Simulation summary

- Zn<sub>6</sub>HgCdS<sub>8</sub> (No. 156), +6.75% shear, axes [11-20] and [1-100]: HSE06@PBE computed smallest direct gap 1.712 eV
- PbCdAs<sub>2</sub> (No. 115), pressurized to 8 GPa: DFT (PBEsol) density of states within about 0.2 eV of the Fermi level 0.102 states/eV per atom
- Ti<sub>2</sub>SiGe (No. 51): DFT-LDA density of states within about 0.2 eV of the Fermi level 0.469 states/eV per atom
- scandium niobate (No. 115): r2SCAN meta-GGA (remark: doubtful: it includes the strain energy of another functional's geometry) energy of formation -3.18 eV per atom
- B20 nickel monosilicide (No. 198), +1% strain applied along the [001] axis: PET-OMat-S (machine-learned potential) volume 11.4 Å³ per atom [expt.: unstrained NiSi (Pnma): volume = 12.15 Å³/atom (diffraction)]
- Ba2NbSnO6 (P4/mmm): DFT (PBE) volume 15.3 Å³ per atom
- In<sub>5</sub>P<sub>3</sub>AsSb (No. 160): PET-OMAD-S (machine-learned potential) elastic Debye temperature 241.7 K
- InGa3N4 (P3m1), -2.4% uniaxial strain along [0001]: DFT (PBE) mean transverse strain 0.539 %
- iron(III) oxide (No. 167), (0001)-plane biaxial strain: +3%, cell clamped out of plane: DFT (PBEsol) spin polarisation near the Fermi level -92.43 %, largest spin moment on one atom 0.954 μB, mean in-plane stress, positive in tension 16.31 GPa [expt.: unstrained Fe2O3 (α, R-3c): ordered moment = 4.9 μB (for Fe, 4.2 K)]
- zinc silicon nitride (No. 156): revPBE+D3(BJ) volume 10.4 Å³ per atom
- MnVLa<sub>2</sub>S<sub>6</sub> (No. 225): MACE-MPA-0 (machine-learned potential) (remark: not the ground state) lowest optical phonon at the zone centre (negative if imaginary) -150.6 cm⁻¹
- Cr<sub>2</sub>CN (No. 123), pressurized to 8 GPa: DFT-LDA density of states within about 0.2 eV of the Fermi level 1.086 states/eV per atom, mean Fermi velocity 2.334 10⁵ m/s, spin polarisation near the Fermi level 34.34 %, largest spin moment on one atom 1.224 μB